Relaxed structures from a DFT study of interstitial Fe in Bi2Te3 (R-3m)

They can include metastable forms and reference structures, such as a clean host or a free molecule. Learned potentials proposed many of the starting structures, and made any amorphous part.

A periodic cell (Bi20FeTe30, charge +1, atomic moments summing to 2.9 μB), relaxed in r2SCAN+rVV10:
51
Lattice="-10.9873 3.8061 0 -2.1975 6.3435 -10.4599 -2.1975 -8.8809 -10.4599" pbc="T T T"
Bi -13.175 -0.004 -18.894
Bi -8.763 0.002 -18.847
Te -13.209 2.522 -17.154
Te -10.996 -1.266 -17.11
Te -6.609 -1.291 -17.097
Te -13.171 -2.501 -14.292
Te -8.789 -2.456 -14.294
Te -4.371 -2.446 -14.291
Te -10.977 1.34 -14.319
Te -13.147 5.142 -14.291
Te -6.576 1.445 -14.225
Te -8.658 5.073 -14.24
Bi -6.595 -3.755 -12.569
Bi -13.196 0.024 -12.579
Bi -8.84 0.037 -12.555
Bi -10.976 3.814 -12.569
Bi -10.99 -3.762 -12.508
Bi -4.352 0.052 -12.517
Bi -13.148 7.601 -12.513
Bi -6.561 3.853 -12.317
Te -2.2 -8.854 -10.454
Te -8.778 -5.063 -10.489
Te -4.4 -5.1 -10.543
Te -10.991 -1.24 -10.462
Te -6.626 -1.224 -10.526
Te -13.163 2.566 -10.526
Te -10.975 6.355 -10.479
Te -4.354 2.534 -10.415
Te -8.808 2.551 -10.415
Te -6.583 6.408 -10.399
Bi -4.421 -2.545 -8.623
Bi -2.229 -6.394 -8.439
Bi -8.819 -2.488 -8.428
Bi -10.994 1.301 -8.373
Bi -6.63 1.261 -8.424
Bi -2.141 1.275 -8.388
Bi -8.77 5.091 -8.362
Bi -4.386 5.066 -8.375
Te -2.323 -3.765 -6.701
Te -6.543 -3.749 -6.671
Te -4.405 -0.134 -6.718
Te -8.822 -0.027 -6.652
Te -10.991 3.777 -6.625
Te -6.606 3.76 -6.649
Te -2.194 3.769 -6.647
Fe -4.394 -2.519 -5.24
Te -2.241 -1.29 -3.808
Te -8.759 2.592 -3.788
Te -4.371 2.599 -3.847
Bi -2.219 1.306 -2.095
Bi -6.554 1.36 -2.045

A periodic cell (Bi20FeTe30, charge +1, atomic moments summing to 4.4 μB), relaxed in r2SCAN+rVV10:
51
Lattice="-10.9873 3.8061 0 -2.1975 6.3435 -10.4599 -2.1975 -8.8809 -10.4599" pbc="T T T"
Bi -13.168 0.002 -18.897
Bi -8.77 0.008 -18.839
Te -13.218 2.53 -17.152
Te -10.994 -1.273 -17.12
Te -6.609 -1.29 -17.109
Te -13.172 -2.496 -14.283
Te -8.788 -2.46 -14.289
Te -4.373 -2.447 -14.291
Te -10.982 1.329 -14.312
Te -13.144 5.138 -14.293
Te -6.584 1.433 -14.2
Bi -6.587 -3.748 -12.571
Bi -13.211 0.024 -12.58
Bi -10.984 3.803 -12.583
Bi -10.996 -3.766 -12.503
Bi -8.864 0.016 -12.531
Bi -4.344 0.06 -12.504
Bi -13.137 7.61 -12.516
Bi -6.571 3.884 -12.283
Te -2.201 -8.859 -10.453
Te -8.778 -5.056 -10.49
Te -4.412 -5.118 -10.545
Te -10.999 -1.254 -10.46
Te -6.619 -1.226 -10.515
Te -13.166 2.572 -10.521
Te -10.968 6.37 -10.479
Te -8.804 2.543 -10.424
Te -4.361 2.537 -10.425
Te -6.569 6.428 -10.397
Bi -4.411 -2.575 -8.659
Bi -2.235 -6.411 -8.449
Bi -8.83 -2.495 -8.425
Bi -10.986 1.314 -8.36
Bi -6.639 1.252 -8.436
Bi -2.116 1.292 -8.411
Bi -8.754 5.088 -8.363
Bi -4.392 5.057 -8.37
Te -2.32 -3.772 -6.681
Te -4.398 -0.124 -6.746
Te -2.192 3.77 -6.652
Te -6.542 -3.716 -6.643
Te -8.828 -0.02 -6.649
Te -10.984 3.787 -6.629
Te -6.604 3.759 -6.649
Fe -4.393 -2.519 -5.241
Te -6.465 -1.265 -3.803
Te -2.242 -1.32 -3.837
Te -8.751 2.589 -3.79
Te -4.373 2.597 -3.832
Bi -2.211 1.301 -2.102
Bi -6.55 1.376 -2.034

A periodic cell (Bi20FeTe30, charge +3, atomic moments summing to 4.4 μB), relaxed in r2SCAN+rVV10 with forces of up to 0.12 eV/Å left:
51
Lattice="-10.9873 3.8061 0 -2.1975 6.3435 -10.4599 -2.1975 -8.8809 -10.4599" pbc="T T T"
Bi -13.265 -0.06 -19.109
Bi -8.828 0.012 -18.812
Te -11.154 -1.247 -17.151
Te -13.184 2.397 -17.163
Te -6.647 -1.326 -17.113
Te -8.773 2.488 -17.073
Fe -13.034 0.185 -15.549
Te -4.246 -2.573 -14.254
Te -8.752 -2.511 -14.284
Te -13.165 5.119 -14.306
Te -8.798 5.089 -14.288
Te -13.187 -2.371 -14.235
Te -10.955 1.253 -14.227
Te -6.568 1.285 -14.23
Bi -6.609 -3.872 -12.576
Bi -13.204 7.67 -12.587
Bi -10.957 -3.793 -12.521
Bi -8.686 -0.106 -12.451
Bi -4.337 0.126 -12.474
Bi -6.616 3.828 -12.517
Bi -11.023 3.872 -12.541
Bi -13.157 0 -12.227
Te -8.791 -5.069 -10.534
Te -6.567 -1.305 -10.472
Te -4.394 2.51 -10.506
Te -11.021 6.306 -10.513
Te -6.626 6.359 -10.477
Te -4.413 -5.112 -10.406
Te -10.956 -1.319 -10.41
Te -2.187 -1.246 -10.409
Te -8.812 2.545 -10.431
Bi -8.851 4.925 -8.465
Bi -2.281 -6.374 -8.432
Bi -8.686 -2.545 -8.378
Bi -10.993 1.217 -8.356
Bi -6.587 1.239 -8.411
Bi -2.2 1.229 -8.369
Bi -4.469 5.108 -8.443
Bi -4.335 -2.553 -8.318
Te -6.628 3.764 -6.69
Te -2.215 3.809 -6.716
Te -2.212 -3.906 -6.621
Te -8.792 -0.065 -6.639
Te -4.419 -0.035 -6.627
Te -11.022 3.741 -6.629
Te -8.786 2.607 -3.85
Te -4.422 2.555 -3.864
Te -2.219 -1.219 -3.847
Bi -6.644 1.278 -2.121
Bi -2.302 1.261 -2.095
Te -0.046 0.005 -0.075

A periodic cell (Bi20FeTe30, charge +2, atomic moments summing to 3.6 μB), relaxed in r2SCAN+rVV10 with forces of up to 0.18 eV/Å left:
51
Lattice="-10.9873 3.8061 0 -2.1975 6.3435 -10.4599 -2.1975 -8.8809 -10.4599" pbc="T T T"
Te -4.422 -2.538 -20.881
Bi -13.192 0.003 -18.842
Bi -8.791 0.02 -18.786
Te -11.011 -1.306 -17.092
Te -6.638 -1.317 -17.057
Te -13.235 2.487 -17.072
Te -8.835 2.511 -17.048
Te -13.148 -2.505 -14.289
Te -8.793 -2.507 -14.244
Te -4.388 -2.482 -14.216
Te -11.012 1.318 -14.237
Te -6.628 1.31 -14.243
Te -13.214 5.13 -14.242
Te -8.786 5.134 -14.208
Bi -6.604 -3.777 -12.491
Bi -8.829 -0.005 -12.515
Bi -4.451 0.033 -12.495
Bi -11.021 3.85 -12.533
Bi -10.949 -3.808 -12.436
Bi -13.204 0.198 -12.354
Bi -6.752 3.716 -12.394
Bi -13.201 7.576 -12.418
Te -2.23 -1.272 -10.459
Te -8.84 2.537 -10.455
Te -6.578 6.37 -10.456
Te -8.806 -5.072 -10.419
Te -4.413 -5.062 -10.433
Te -11.009 -1.297 -10.427
Te -6.631 -1.262 -10.425
Te -4.462 2.559 -10.438
Te -11.021 6.335 -10.436
Bi -2.236 -6.398 -8.358
Bi -4.449 -2.536 -8.361
Bi -11.048 1.08 -8.403
Bi -6.655 1.235 -8.379
Bi -2.32 1.361 -8.381
Bi -8.715 5.115 -8.406
Bi -8.811 -2.566 -8.349
Bi -4.401 5.059 -8.319
Te -11.042 3.774 -6.871
Te -2.264 -3.861 -6.618
Te -8.849 -0.054 -6.61
Te -4.458 -0.026 -6.633
Te -6.642 3.762 -6.622
Te -2.242 3.775 -6.597
Fe -11.017 3.825 -4.306
Te -2.239 -1.226 -3.772
Te -8.777 2.573 -3.769
Te -4.403 2.58 -3.754
Bi -2.202 1.363 -1.986
Bi -6.503 1.23 -1.904

A periodic cell (Bi20FeTe30, charge +2, atomic moments summing to 3.6 μB), relaxed in r2SCAN+rVV10 with forces of up to 0.23 eV/Å left:
51
Lattice="-10.9873 3.8061 0 -2.1975 6.3435 -10.4599 -2.1975 -8.8809 -10.4599" pbc="T T T"
Bi -8.884 -0.003 -18.982
Bi -13.21 -0.13 -18.899
Te -11 -1.34 -17.145
Te -6.621 -1.342 -17.13
Te -8.81 2.439 -17.141
Te -13.138 2.483 -17.128
Fe -4.34 -2.61 -16.593
Te -13.164 -2.552 -14.297
Te -8.753 -2.531 -14.263
Te -10.941 1.259 -14.256
Te -6.548 1.286 -14.287
Te -13.135 5.102 -14.276
Te -8.771 5.071 -14.307
Te -4.354 -2.555 -14.002
Bi -11.004 -3.825 -12.573
Bi -6.596 3.798 -12.551
Bi -6.685 -3.89 -12.486
Bi -13.073 -0.138 -12.51
Bi -8.739 0 -12.515
Bi -4.348 0.144 -12.505
Bi -10.953 3.771 -12.533
Bi -13.171 7.638 -12.532
Te -4.373 -5.107 -10.455
Te -10.93 -1.328 -10.453
Te -8.772 2.496 -10.469
Te -4.397 2.526 -10.475
Te -10.99 6.302 -10.459
Te -6.598 6.301 -10.474
Te -13.18 10.117 -10.471
Te -8.817 -5.144 -10.43
Te -6.55 -1.306 -10.441
Te -13.173 2.495 -10.439
Bi -2.203 -6.334 -8.478
Bi -8.636 -2.485 -8.51
Bi -2.206 1.033 -8.545
Bi -4.461 5.035 -8.464
Bi -4.38 -2.622 -8.354
Bi -10.948 1.196 -8.398
Bi -6.578 1.237 -8.378
Bi -8.805 5.011 -8.395
Te -8.776 -0.077 -6.654
Te -4.397 -0.09 -6.655
Te -11.024 3.712 -6.682
Te -6.61 3.74 -6.652
Te -2.184 -3.896 -6.646
Te -2.257 3.702 -6.608
Te -2.172 -1.25 -3.818
Te -4.383 2.536 -3.804
Te -8.769 2.551 -3.837
Bi -6.615 1.215 -2.116
Bi -2.212 1.225 -2.044

A periodic cell (Bi20FeTe30, charge +1, atomic moments summing to 2.9 μB), relaxed in r2SCAN+rVV10 with forces of up to 0.20 eV/Å left:
51
Lattice="-10.9873 3.8061 0 -2.1975 6.3435 -10.4599 -2.1975 -8.8809 -10.4599" pbc="T T T"
Bi -8.802 -0.115 -18.98
Bi -13.195 0.017 -18.851
Te -11.002 -1.278 -17.112
Te -6.648 -1.293 -17.128
Te -13.243 2.522 -17.109
Te -8.92 2.507 -17.053
Te -13.176 -2.479 -14.293
Te -8.791 -2.454 -14.266
Te -4.393 -2.461 -14.274
Te -6.578 1.329 -14.271
Te -10.999 1.338 -14.241
Te -13.17 5.138 -14.225
Te -8.762 5.123 -14.166
Bi -13.225 0.003 -12.558
Bi -11.007 -3.769 -12.537
Bi -6.612 -3.73 -12.509
Bi -8.826 0.033 -12.494
Bi -4.422 0.041 -12.536
Bi -6.531 3.778 -12.52
Bi -13.168 7.649 -12.46
Bi -11.057 3.795 -12.443
Te -8.806 -5.05 -10.48
Te -4.419 -5.031 -10.462
Te -11.017 -1.249 -10.464
Te -2.205 -8.851 -10.448
Te -2.224 -1.27 -10.417
Te -6.621 -1.236 -10.439
Te -4.394 2.533 -10.432
Te -8.78 2.563 -10.438
Te -10.941 6.37 -10.443
Te -6.586 6.384 -10.43
Bi -8.875 -2.58 -8.47
Bi -11.094 1.305 -8.496
Bi -2.103 1.334 -8.468
Bi -2.247 -6.32 -8.383
Bi -6.642 1.267 -8.354
Bi -8.784 5.067 -8.351
Bi -4.39 5.055 -8.388
Bi -4.523 -2.511 -8.314
Te -2.242 -3.807 -6.655
Te -11.006 3.77 -6.672
Te -2.197 3.789 -6.65
Te -8.824 -0.094 -6.635
Te -6.606 3.782 -6.616
Te -4.233 0.117 -6.471
Fe -6.373 -1.188 -6.389
Te -2.141 -1.226 -3.752
Te -8.785 2.598 -3.801
Te -4.365 2.651 -3.796
Bi -6.581 1.378 -2.073
Bi -2.191 1.341 -2.03

A periodic cell (Bi20FeTe30, charge +1, atomic moments summing to 2.9 μB), relaxed in r2SCAN+rVV10 with forces of up to 0.11 eV/Å left:
51
Lattice="-10.9873 3.8061 0 -2.1975 6.3435 -10.4599 -2.1975 -8.8809 -10.4599" pbc="T T T"
Bi -13.248 -0.002 -18.892
Bi -8.86 0.031 -18.825
Te -11.105 -1.294 -17.075
Te -6.686 -1.294 -17.091
Te -8.865 2.514 -17.078
Te -13.267 2.56 -17.031
Fe -13.444 0.048 -16.009
Te -8.841 5.119 -14.263
Te -8.818 -2.48 -14.244
Te -4.341 -2.526 -14.242
Te -13.243 -2.398 -14.229
Te -11.072 1.293 -14.246
Te -6.63 1.329 -14.235
Te -13.223 5.176 -14.247
Bi -11.021 -3.761 -12.483
Bi -6.657 -3.802 -12.499
Bi -8.829 0.006 -12.5
Bi -4.425 0.106 -12.486
Bi -11.062 3.861 -12.505
Bi -6.658 3.85 -12.49
Bi -13.25 7.678 -12.508
Bi -13.221 0.036 -12.371
Te -8.841 -5.036 -10.488
Te -4.456 2.541 -10.469
Te -11.063 6.35 -10.461
Te -2.275 -8.839 -10.447
Te -4.469 -5.065 -10.405
Te -11.029 -1.264 -10.415
Te -6.652 -1.252 -10.444
Te -2.257 -1.228 -10.409
Te -8.862 2.57 -10.435
Te -6.668 6.372 -10.446
Bi -2.28 -6.349 -8.402
Bi -8.798 -2.521 -8.392
Bi -4.448 -2.528 -8.353
Bi -2.239 1.224 -8.394
Bi -11.047 1.255 -8.359
Bi -6.649 1.279 -8.395
Bi -8.886 5.024 -8.424
Bi -4.498 5.133 -8.401
Te -6.687 3.795 -6.658
Te -2.282 -3.843 -6.63
Te -8.852 -0.029 -6.634
Te -4.475 -0.009 -6.632
Te -11.067 3.777 -6.623
Te -2.326 3.78 -6.633
Te -2.25 -1.189 -3.792
Te -8.839 2.619 -3.794
Te -4.468 2.59 -3.793
Bi -6.681 1.286 -2.077
Bi -2.299 1.308 -2.041

A periodic cell (Bi20FeTe30, atomic moments summing to 2 μB), relaxed in r2SCAN+rVV10 with forces of up to 0.11 eV/Å left:
51
Lattice="-10.9873 3.8061 0 -2.1975 6.3435 -10.4599 -2.1975 -8.8809 -10.4599" pbc="T T T"
Bi -13.174 0.002 -18.857
Bi -8.814 -0.002 -18.839
Te -11.023 -1.296 -17.06
Te -6.607 -1.302 -17.131
Te -13.2 2.506 -17.133
Te -8.828 2.495 -17.124
Te -13.201 5.183 -14.352
Te -8.775 -2.494 -14.262
Te -4.372 -2.488 -14.281
Te -10.983 1.231 -14.339
Te -6.581 1.271 -14.345
Te -13.192 -2.504 -14.246
Bi -8.793 0.028 -12.558
Bi -4.398 0.029 -12.571
Bi -11.129 3.744 -12.589
Bi -11 -3.776 -12.518
Bi -6.576 -3.766 -12.513
Bi -13.182 0.012 -12.521
Bi -6.472 3.729 -12.531
Bi -13.15 7.634 -12.542
Fe -8.838 5.105 -12.012
Te -4.422 -5.091 -10.453
Te -10.981 -1.238 -10.475
Te -6.603 -1.219 -10.481
Te -8.787 2.619 -10.508
Te -10.898 6.31 -10.49
Te -6.666 6.309 -10.483
Te -13.178 10.139 -10.455
Te -8.79 -4.971 -10.394
Te -2.262 -1.29 -10.439
Te -4.317 2.514 -10.427
Bi -2.201 -6.348 -8.429
Bi -8.783 -2.52 -8.408
Bi -4.409 -2.545 -8.45
Bi -10.995 1.289 -8.415
Bi -6.582 1.292 -8.401
Bi -2.172 1.262 -8.426
Bi -4.389 5.059 -8.406
Bi -8.776 5.068 -8.281
Te -2.23 -3.823 -6.701
Te -8.813 0.036 -6.662
Te -4.387 -0.02 -6.7
Te -2.213 3.78 -6.678
Te -11.006 3.757 -6.626
Te -6.57 3.778 -6.607
Te -6.541 -1.221 -3.989
Te -2.143 -1.2 -3.83
Te -8.785 2.612 -3.837
Te -4.323 2.606 -3.819
Bi -2.213 1.264 -2.055
Bi -6.581 1.464 -2.026

A periodic cell (Bi20FeTe30, atomic moments summing to 2.2 μB), relaxed in r2SCAN+rVV10 with forces of up to 0.18 eV/Å left:
51
Lattice="-10.9873 3.8061 0 -2.1975 6.3435 -10.4599 -2.1975 -8.8809 -10.4599" pbc="T T T"
Bi -13.206 0.044 -18.88
Bi -8.824 0.003 -18.896
Te -11.028 -1.284 -17.138
Te -13.204 2.533 -17.135
Te -6.629 -1.187 -17.018
Fe -6.785 -3.665 -16.13
Te -13.166 -2.458 -14.279
Te -8.682 -2.539 -14.347
Te -4.426 -2.499 -14.335
Te -10.967 1.349 -14.287
Te -6.571 1.381 -14.288
Te -13.17 5.136 -14.295
Bi -8.775 0.083 -12.565
Bi -13.196 7.645 -12.565
Bi -11.007 -3.771 -12.531
Bi -6.567 -3.717 -12.458
Bi -13.185 0.048 -12.549
Bi -4.411 0.087 -12.523
Bi -10.979 3.873 -12.529
Bi -6.592 3.881 -12.54
Te -13.178 -5.017 -10.522
Te -8.808 -5.031 -10.453
Te -4.388 -5.05 -10.469
Te -10.996 -1.225 -10.5
Te -6.595 -1.202 -10.459
Te -2.204 -1.212 -10.479
Te -4.409 2.549 -10.525
Te -8.784 2.556 -10.51
Te -10.989 6.388 -10.488
Te -6.619 6.413 -10.486
Bi -2.176 -6.311 -8.422
Bi -8.785 -2.497 -8.413
Bi -4.402 -2.526 -8.418
Bi -10.98 1.295 -8.445
Bi -6.569 1.282 -8.444
Bi -2.224 1.267 -8.444
Bi -8.809 5.12 -8.438
Bi -4.409 5.096 -8.393
Te -6.621 -3.813 -6.683
Te -2.205 -3.808 -6.684
Te -8.8 0.025 -6.686
Te -4.416 -0.006 -6.679
Te -11.026 3.814 -6.704
Te -6.658 3.81 -6.583
Te -2.252 3.821 -6.631
Te -6.579 -1.162 -3.832
Te -2.182 -1.175 -3.826
Te -8.81 2.622 -3.829
Te -4.38 2.715 -3.834
Bi -6.605 1.343 -2.084
Bi -2.187 1.335 -2.067

A periodic cell (Bi20FeTe30, charge +2, atomic moments summing to 3.6 μB), relaxed in r2SCAN+rVV10 with forces of up to 0.14 eV/Å left:
51
Lattice="-10.9873 3.8061 0 -2.1975 6.3435 -10.4599 -2.1975 -8.8809 -10.4599" pbc="T T T"
Bi -8.807 -0.116 -18.919
Bi -13.244 -0.015 -18.921
Te -11.043 -1.317 -17.07
Te -6.608 -1.333 -17.145
Te -13.22 2.482 -17.12
Te -8.775 2.465 -17.127
Fe -10.988 1.228 -16.567
Te -13.182 -2.517 -14.264
Te -8.773 -2.524 -14.295
Te -4.365 -2.512 -14.271
Te -6.55 1.271 -14.261
Te -13.141 5.107 -14.28
Te -10.95 1.279 -14.009
Bi -6.61 -3.81 -12.575
Bi -11.006 -3.828 -12.513
Bi -13.281 -0.061 -12.484
Bi -8.685 -0.114 -12.504
Bi -4.351 0.013 -12.516
Bi -6.563 3.785 -12.54
Bi -10.947 3.974 -12.484
Bi -13.187 7.623 -12.547
Te -8.785 -5.094 -10.478
Te -10.974 -1.282 -10.457
Te -6.543 -1.313 -10.453
Te -4.38 2.512 -10.472
Te -6.597 6.31 -10.467
Te -2.205 6.321 -10.476
Te -10.987 6.355 -10.468
Te -4.43 -5.122 -10.436
Te -13.158 2.517 -10.434
Te -8.78 2.521 -10.434
Bi -2.308 -6.325 -8.526
Bi -8.797 -2.524 -8.472
Bi -4.259 -2.468 -8.493
Bi -8.793 4.858 -8.539
Bi -10.976 1.203 -8.361
Bi -6.56 1.218 -8.397
Bi -2.183 1.257 -8.384
Bi -4.406 5.026 -8.408
Te -2.223 -3.885 -6.682
Te -8.783 -0.08 -6.651
Te -4.382 -0.059 -6.651
Te -10.985 3.738 -6.659
Te -6.619 3.734 -6.677
Te -2.216 3.762 -6.656
Te -2.175 -1.261 -3.85
Te -6.555 -1.236 -3.819
Te -8.764 2.573 -3.822
Te -4.371 2.567 -3.843
Bi -2.22 1.232 -2.114
Bi -6.577 1.305 -2.081

A periodic cell (Bi20FeTe30, charge +1, atomic moments summing to 2.8 μB), relaxed in r2SCAN+rVV10 with forces of up to 0.10 eV/Å left:
51
Lattice="-10.9873 3.8061 0 -2.1975 6.3435 -10.4599 -2.1975 -8.8809 -10.4599" pbc="T T T"
Bi -13.216 -0.056 -18.895
Bi -8.86 -0.089 -18.833
Te -6.615 -1.327 -17.128
Te -13.205 2.468 -17.133
Te -11.07 -1.348 -17.021
Fe -10.95 1.249 -16.633
Te -13.174 -2.514 -14.261
Te -8.768 -2.522 -14.278
Te -4.364 -2.514 -14.268
Te -6.562 1.279 -14.26
Te -13.15 5.102 -14.284
Te -10.965 1.262 -14.092
Bi -6.595 -3.824 -12.551
Bi -10.997 -3.822 -12.504
Bi -13.258 -0.056 -12.475
Bi -8.709 -0.094 -12.509
Bi -4.368 0.008 -12.524
Bi -6.569 3.812 -12.535
Bi -10.967 3.901 -12.51
Bi -13.18 7.617 -12.544
Te -8.789 -5.095 -10.471
Te -10.991 -1.277 -10.466
Te -6.549 -1.31 -10.465
Te -13.146 2.533 -10.461
Te -4.378 2.518 -10.471
Te -10.977 6.334 -10.481
Te -6.588 6.321 -10.474
Te -13.179 10.118 -10.469
Te -4.449 -5.129 -10.429
Te -8.768 2.54 -10.439
Bi -2.299 -6.338 -8.51
Bi -8.793 -2.528 -8.452
Bi -4.294 -2.514 -8.494
Bi -8.777 4.911 -8.522
Bi -10.979 1.224 -8.38
Bi -6.562 1.216 -8.406
Bi -2.181 1.248 -8.402
Bi -4.401 5.036 -8.407
Te -2.219 -3.883 -6.693
Te -6.578 -3.814 -6.66
Te -8.789 -0.064 -6.659
Te -4.381 -0.071 -6.671
Te -10.985 3.745 -6.665
Te -6.61 3.732 -6.678
Te -2.222 3.751 -6.655
Te -2.163 -1.251 -3.847
Te -6.545 -1.23 -3.826
Te -8.761 2.574 -3.819
Te -4.366 2.56 -3.829
Bi -2.214 1.232 -2.097
Bi -6.583 1.283 -2.076

A periodic cell (Bi20FeTe30, charge +2, atomic moments summing to 3.6 μB), relaxed in r2SCAN+rVV10 with forces of up to 0.14 eV/Å left:
51
Lattice="-10.9873 3.8061 0 -2.1975 6.3435 -10.4599 -2.1975 -8.8809 -10.4599" pbc="T T T"
Te -4.39 -2.529 -20.892
Bi -13.159 -0.026 -18.854
Bi -8.786 0.01 -18.836
Te -10.985 -1.307 -17.11
Te -6.603 -1.31 -17.11
Te -13.221 2.488 -17.132
Te -13.148 -2.482 -14.273
Te -8.776 -2.503 -14.304
Te -4.374 -2.479 -14.28
Te -10.972 1.323 -14.297
Te -6.595 1.311 -14.259
Te -13.17 5.114 -14.291
Bi -8.821 -0.012 -12.571
Bi -11.014 3.826 -12.569
Bi -10.962 -3.802 -12.53
Bi -6.601 -3.77 -12.543
Bi -4.417 0.001 -12.507
Bi -13.178 0.059 -12.534
Bi -6.7 3.769 -12.484
Bi -13.086 7.524 -12.499
Te -8.779 -5.076 -10.467
Te -4.402 -5.044 -10.467
Te -10.998 -1.275 -10.458
Te -6.608 -1.267 -10.472
Te -2.199 -1.264 -10.472
Te -4.386 2.55 -10.45
Te -10.944 6.325 -10.453
Te -8.831 2.515 -10.433
Te -6.568 6.347 -10.433
Bi -2.21 -6.532 -8.534
Bi -4.465 -2.536 -8.468
Bi -6.711 1.312 -8.522
Bi -2.213 1.311 -8.471
Bi -8.656 5.165 -8.497
Bi -8.808 -2.562 -8.4
Bi -11.015 1.179 -8.438
Bi -4.386 5.04 -8.355
Te -8.81 -0.041 -6.677
Te -4.433 -0.034 -6.665
Te -10.97 3.763 -6.657
Te -6.622 3.75 -6.68
Te -6.616 -3.828 -6.65
Te -2.268 -3.835 -6.603
Te -2.194 3.752 -6.645
Fe -2.195 -1.282 -6.117
Te -6.573 -1.221 -3.805
Te -8.755 2.567 -3.795
Te -4.36 2.596 -3.821
Te -2.165 -1.238 -3.557
Bi -6.554 1.309 -2.051
Bi -2.164 1.454 -2.035

A periodic cell (Bi20FeTe30, charge +1, atomic moments summing to 2.9 μB), relaxed in r2SCAN+rVV10 with forces of up to 0.11 eV/Å left:
51
Lattice="-10.9873 3.8061 0 -2.1975 6.3435 -10.4599 -2.1975 -8.8809 -10.4599" pbc="T T T"
Bi -13.171 -0.033 -18.866
Bi -8.795 0.001 -18.858
Te -10.986 -1.31 -17.131
Te -6.603 -1.303 -17.127
Te -13.229 2.489 -17.138
Te -8.775 -2.5 -14.306
Te -4.384 -2.474 -14.274
Te -13.15 -2.436 -14.263
Te -10.97 1.318 -14.284
Te -13.17 5.104 -14.284
Te -6.595 1.31 -14.244
Te -8.764 5.114 -14.245
Bi -6.602 -3.786 -12.55
Bi -8.82 -0.023 -12.565
Bi -10.979 -3.751 -12.503
Bi -4.423 0.008 -12.497
Bi -13.191 0.057 -12.512
Bi -11.002 3.819 -12.544
Bi -13.117 7.555 -12.545
Bi -6.672 3.774 -12.449
Te -13.175 -5.06 -10.45
Te -8.792 -5.066 -10.466
Te -4.404 -5.075 -10.496
Te -11.002 -1.257 -10.472
Te -6.61 -1.278 -10.469
Te -10.969 6.326 -10.454
Te -6.55 6.355 -10.461
Te -2.21 -1.257 -10.443
Te -8.822 2.506 -10.425
Te -4.382 2.543 -10.447
Bi -2.198 -6.496 -8.54
Bi -4.463 -2.588 -8.472
Bi -6.688 1.281 -8.497
Bi -8.691 5.115 -8.496
Bi -8.828 -2.535 -8.39
Bi -2.223 1.287 -8.402
Bi -4.392 5.05 -8.372
Bi -11.117 1.253 -8.298
Te -6.639 -3.838 -6.658
Te -4.385 -0.101 -6.663
Te -6.611 3.747 -6.69
Te -2.33 -3.896 -6.591
Te -8.823 -0.029 -6.65
Te -2.21 3.773 -6.639
Te -10.877 3.944 -6.521
Fe -1.956 -1.283 -6.335
Te -8.745 2.568 -3.787
Te -4.382 2.582 -3.825
Te -2.17 -1.257 -3.705
Bi -2.184 1.368 -2.085
Bi -6.576 1.297 -2.038

A periodic cell (Bi20FeTe30, charge +3, atomic moments summing to 4.4 μB), relaxed in r2SCAN+rVV10:
51
Lattice="-10.9873 3.8061 0 -2.1975 6.3435 -10.4599 -2.1975 -8.8809 -10.4599" pbc="T T T"
Bi -13.167 -0.002 -18.879
Bi -8.763 -0.021 -18.829
Te -13.204 2.526 -17.157
Te -10.993 -1.271 -17.099
Te -6.61 -1.304 -17.093
Te -13.171 -2.496 -14.305
Te -8.792 -2.46 -14.299
Te -4.379 -2.44 -14.309
Te -11 1.322 -14.324
Te -13.137 5.133 -14.292
Te -6.59 1.445 -14.229
Te -8.646 5.078 -14.234
Bi -6.594 -3.736 -12.582
Bi -13.232 0.025 -12.602
Bi -8.892 0.019 -12.55
Bi -10.979 3.788 -12.581
Bi -10.999 -3.763 -12.523
Bi -4.335 0.038 -12.511
Bi -13.109 7.562 -12.493
Bi -6.546 3.865 -12.252
Te -8.773 -5.068 -10.504
Te -4.409 -5.1 -10.527
Te -11.001 -1.227 -10.465
Te -6.624 -1.222 -10.528
Te -13.169 2.575 -10.536
Te -10.97 6.346 -10.476
Te -2.207 -8.847 -10.438
Te -8.799 2.541 -10.406
Te -4.356 2.531 -10.412
Te -6.572 6.408 -10.415
Bi -4.434 -2.556 -8.69
Bi -2.246 -6.463 -8.467
Bi -8.86 -2.445 -8.45
Bi -10.99 1.33 -8.359
Bi -6.646 1.271 -8.429
Bi -2.09 1.29 -8.391
Bi -4.385 5.043 -8.361
Bi -8.737 5.088 -8.342
Te -6.567 -3.752 -6.699
Te -2.334 -3.768 -6.705
Te -4.391 -0.136 -6.714
Te -8.832 -0.016 -6.65
Te -10.968 3.795 -6.615
Te -6.6 3.751 -6.633
Te -2.189 3.77 -6.641
Fe -4.394 -2.521 -5.241
Te -4.371 2.612 -3.853
Te -2.216 -1.283 -3.786
Te -8.764 2.59 -3.785
Bi -2.218 1.33 -2.114
Bi -6.537 1.429 -2.015
